ωB97M-V/SMD//B3LYP-D4 predicts that aqueous Si–H oxidation of SiF$_{3}$-H with H$_{2}$O$_{2}$ as the oxidant (reactants plus 3 explicit H2O, etchant conc. 1 M, multistep oxidative route) (remark: this method missed its lab check) has an overall free-energy barrier ΔG‡ (25 °C, largest climb from the reactants or any earlier minimum) of 77.4 kJ mol⁻¹, a common logarithm of the transition-state theory (TST) rate per bond per second in 1 molar etchant at 25 °C of -0.8 and an Eyring log(k$_{2}$/M⁻¹ s⁻¹) per bond at 25 °C and infinite dilution of -0.8.

LAK on r²SCAN geometries gives the F-43m SiGe host with boron incorporated at 0.926% of the silicon lattice positions (2.2×10²⁰ cm⁻³) (ordered alloy phase, periodic dopants in the neutral charge state, undoped r2SCAN lattice vectors, spin-orbit effects omitted) (remark: not checked against measurements) a rigid-band E$_{V}$ − E$_{F}$ of the undoped host at the same hole density of 0.134 eV and a D(E$_{F}$) for rigid bands of the pure host at matched hole density of 2.5e+21 per eV per cm³.

LAK on r²SCAN geometries gives an In atom (bonded to 6 O; to 5 O without the defect; 2.70 Å from the defect) at interstitial H (charge +1; as a hydroxyl; nearest metals Ga at 2.4 Å, Zn at 2.6 Å, In at 2.7 Å, Ga at 2.8 Å and In at 2.9 Å) in non-crystalline In–Ga–Zn oxide with [In]:[Ga]:[Zn] = 2:2:1 (remark: such values missed their lab check, which had only other elements; a learned potential made the glass) a C_Q(¹¹⁵In) of -361 MHz.

r²SCAN on r²SCAN+rVV10 geometries gives a free-standing (001) film of 6 cation layers cut from polar orthorhombic (Pca21) HfO2 (polar axis c, 1×2 cell, with 2 × (OH⁻ added on the positive face and H⁺ added on the negative face), doped with 1 Be for Hf and 1 O vacancy per 52 Å² cell, dopants in the middle layers) (remark: not checked against measurements; the doped film is only metastable) a solution energy (taking up wurtzite BeO and giving off monoclinic HfO2) of 1.990 eV per Be.

transition-state theory on r²SCAN+rVV10 predicts that the reaction MoO2Cl2 → MoO2Cl* + Cl* at a full inhibitor layer of chlorotrimethylsilane (bound by SiMe3Cl → SiC3H9* + Cl*; 2.0 per nm²), less one molecule per cell, on clean Mo(110) (1.54 nm² slab cell, gas phase at 10 Pa) (remark: not checked against measurements; an upper limit; with estimated vibrations) has a log10 of the reactive uptake coefficient at 400 °C of 0.0.

r²SCAN-D4//ωB97X-D3(BJ) predicts that the reaction CoHCl$_{2}$(g) + e⁻ → CoCl$_{2}$⁺(g) + H(g) + 2e⁻ (remark: not checked against measurements) has a minimum energy thermochemically required for the reaction at 0 K of 11.53 eV.

Measurements on CuAl2 (I4/mcm) find a bulk modulus of 113.4 GPa (4.2 K, ultrasonic pulse-echo). DFT (r2SCAN) predicts that copper dialuminide (CuAl$_{2}$) (I4/mcm) has a K$_{0}$ of 114 GPa.

B2GP-PLYP-D3(BJ)//ωB97X-D3(BJ) gives the gas-phase ion-pair formation e⁻ + InH2(tBu) → InH(tBu)⁺ + H⁻ + e⁻ (remark: not checked against measurements) a minimum energy thermochemically required for the reaction at 0 K of 8.29 eV.

DFT (r2SCAN) gives Ti at the Ru/TiN coincidence phase boundary, (0001) plane of Ru against the N-terminated (111) plane of TiN (area per solute 1.01 nm², supercell with 16:13 surface cells, rotation angle 13.9°, in-plane strains in TiN of 0.3% and 0.3%) (remark: not checked against measurements; an idealized interface, with no sites tried inside the TiN) a surface segregation energy, substitutional solute in bulk Ru to the TiN fracture surface, negative if bound of -2.76 eV.

PBE0-D3(BJ)//ωB97X-D3(BJ) predicts that the reaction Mg(O$_{2}$CH)$_{2}$(g) + e⁻ → Mg(O$_{2}$CH)(g) + O$_{2}$CH⁻(g) (remark: not checked against measurements) has a minimum energy thermochemically required for the reaction at 0 K of 2.02 eV.

transition-state theory on rev-vdW-DF2//r²SCAN+rVV10 predicts that the reaction [C5H9O2]* + MoCl5 → Cl* + [C5H9O2]MoCl4 at a full inhibitor layer of pivalic acid (bound by tBuCOOH + OH* → C5H9O2* + H2O; 3.6 per nm²), less one molecule per cell, on amorphous Al$_{2}$O$_{3}$ with 7.2 OH/nm² (1.11 nm² slab cell, gas phase at 10 Pa) (remark: not checked against measurements; from a constrained structure, not a true saddle; one patch of a glass that a learned potential made; the slab has a lower form; with estimated vibrations) has a log10 of the forward rate constant from the adsorbed state (s⁻¹) at 400 °C of 1.8.

a collision-limit estimate on CCSD(T)//PBE0-D3(BJ) predicts that the gas-phase reaction HfCl3(OSiH3) → HfCl3 + OSiH3 (remark: not checked against measurements) has a log10 of an upper bound on the high-pressure rate constant in s⁻¹ at 200 °C of -47.1, a log10 of an upper bound on the high-pressure rate constant in s⁻¹ at 300 °C of -35.6 and a log10 of an upper bound on the high-pressure rate constant in s⁻¹ at 400 °C of -27.5.

r²SCAN+rVV10 gives MeOH adsorbed on bare monoclinic HfO2(-111) (coverage 0.76 × 10¹⁴ cm⁻², molecular state) a surface deformation energy of 0.48 eV, an adsorbate preparation energy of 0.22 eV, an interaction energy between the distorted adsorbate and distorted surface of -2.24 eV, a nonlocal correlation contribution to the adsorption energy (dispersion) of -0.24 eV, a change in zero-point energy upon adsorption of 0.04 eV and a maximum harmonic frequency of the adsorbate of 3137 cm-1.

HISS predicts that regular In–O bond near the interface between amorphous InGaZn$_{4}$O$_{7}$ and amorphous Al$_{2}$O$_{3}$ on top of it (2.0 Å into the amorphous InGaZn4O7 from interface 2, total charge 0, reaction: In-O + H2 → In-H + H-O) (remark: one path at one site in one model; not checked against measurements) has an E$_{TS}$ − E$_{IS}$ of 0.64 eV, an activation energy of the reverse reaction of 0.74 eV and a ΔE = E$_{final}$ − E$_{initial}$ of -0.10 eV.

rev-vdW-DF2 gives the surface reaction CH$_{3}$CH(CH$_{3}$)NC(CH$_{2}$)NCH(CH$_{3}$)CH$_{3}$_ads → CH$_{3}$CH(CH$_{3}$)NC(CH$_{2}$)NC(CH$_{3}$)CH$_{3}$_ads + H_ads on NiSi(111), Ni/Si termination (remark: not checked against measurements) a ΔE of reaction with adsorbates at infinite separation of -0.10 eV.

DFT (r2SCAN) gives vacancy-compensated Sb-doped Pca2₁ ZrO$_{2}$, Sb on 6.25% of cation sites and vacancies on 1.56% of O sites (fully relaxed Zr$_{30}$Sb$_{2}$O$_{63}$ supercell, one special quasi-random structure) an average low-frequency dielectric constant at constant strain of 26.7, an ε$_{a}$ at fixed strain (static, long axis) of 23.5, a static dielectric tensor component ε$_{22}$ at constant strain of 28.4 and an ε$_{cc}$(0) at fixed strain, c being the polar axis of 28.2.

LAK on r²SCAN geometries gives an O atom (bonded to 3 In and 1 Zn at 1.94 to 2.28 Å) in amorphous In-Ga-Zn oxide (In:Ga:Zn = 4:1:1) (defect-free, quenched sample 3) (remark: such values missed their lab check; a learned potential made the glass) a ¹⁷O QCC (C_Q) of 3.36 MHz.

LC-ωPBE-D3(BJ)/SMD//B3LYP-D4 gives Si–N bond cleavage in SiH(NH$_{2}$)$_{2}$-NHSiH$_{3}$ (a cluster model of H-rich nitride or polysilazane) by HF$_{2}$⁻ in aqueous solution (3 added explicit waters, c(etchant) = 1 mol/L, along the associative path) (remark: this method missed its lab check) a Gibbs free energy of the third intermediate (adduct) relative to the separated reactants at 25 °C of 21.9 kJ mol⁻¹, a Gibbs free energy of the fourth transition state (Si-N bond cleavage) relative to the separated reactants at 25 °C of 36.5 kJ mol⁻¹ and a Gibbs free energy of the product complex relative to the separated reactants at 25 °C of -41.0 kJ mol⁻¹.

HSE06 on r²SCAN geometries gives an O atom (bonded to 2 Ga and 2 Zn at 1.86 to 2.13 Å) in non-crystalline In–Ga–Zn oxide with [In]:[Ga]:[Zn] = 1:3:2 (pristine structure from quench run 5) (remark: such values missed their lab check; a learned potential made the glass) a ¹⁷O QCC (C_Q) of -2.53 MHz.

HSE06-D3(BJ)//r²SCAN+rVV10 gives the reaction O-[C6H11]* + MoCl5 → O-MoCl4* + [C6H11]Cl at a full inhibitor layer of 3-hexyne (bound by hexyne + H* → C6H11*; 2.7 per nm²), less one molecule per cell, on amorphous MoO3 with 4.1 OH per nm² (a model of molybdenum's native oxide) (1.46 nm² cell) (remark: not checked against measurements; one patch of a glass that a learned potential made) an E(separated products) − E(separated reactants) of 0.22 eV.

rev-vdW-DF2//r²SCAN+rVV10 predicts that the reaction [C4H9O3P]H* + MoCl5 → [C4H9O3P]MoCl4* + HCl at a full inhibitor layer of butylphosphonic acid (bound by BuPO3H2 → PC4H10O3* + ½ H2; 5.4 per nm²) on clean Cu(111) (supercell area of 1.48 nm²) (remark: not checked against measurements; from a constrained structure, not a true saddle; the adsorbed precursor is ionized, so this holds only at about one per cell) has an activation energy E$_{a}$ referenced to the adsorbed state of 3.82 eV.

RPBE//r²SCAN+rVV10 predicts that the reaction Hf(C2H5)3* + F* → Hf vacancy + HfF(C2H5)3(g) at a top Hf atom (originally bonded to already come out onto the surface, 6.3 Å from its site, and has 6 F) on fluorinated monoclinic HfO2(-111), with 18.3 F per nm² (in a rebuilt form of the surface, 1.31 nm² cell) (remark: not checked against measurements; the surface has many rebuilt forms, and lower ones may exist; the surface is metastable, as it has a lower form) has a desorption energy (E$_{des}$) of the etch product of 0.50 eV.

r²SCAN-D4/SMD//B3LYP-D4 with no outer waters predicts that the aqueous conversion of [Ge(H2SiO4)(OH)4]²⁻ (trigonal bipyramidal, singlet, ligand bound by 1 O, protonated at O ×2) to [GeO(H2SiO4)(OH)2]²⁻ (tetrahedral, singlet, ligand bound by 1 O, protonated at O ×2) (balanced by liquid water; ligand, in any protonation state: silicate) (remark: not checked against measurements) has a standard free energy change ΔG° at 25 °C of 13.4 kJ mol⁻¹.

ωB97M-V//r²SCAN+rVV10 predicts that SiCl4 adsorbed on GaAs(110), with one OH on each top Ga and one H on each top As (coverage 0.74 per nm², reacted: split into SiOHCl3 (with OH from the surface, unbound) and Cl (on Ga), 1 Si-Cl bond opened) (remark: not checked against measurements; the surface is metastable, as it has a lower form; other products may be lower) has an energy of reactive adsorption from the gas phase, negative for exothermic adsorption of -1.89 eV.